Calculated properties

ordered TlI0.5Cl0.5 (space group P4/mmm) by DD-RSH-CAM with spin-orbit coupling → calculated band gap 1.8 eV
PbIF (space group P4/nmm) by HSE06 → calculated band gap 2.6 eV
BaRe2O8 (space group I-4) by HSE06 → calculated band gap 5.5 eV
GeO2 (germanium(IV) oxide) (space group I-42d) by HSE06 → calculated band gap 5.8 eV [observed: GeO2 (rutile, P42/mnm): band gap = 4.68 eV (10 K, optical absorption)]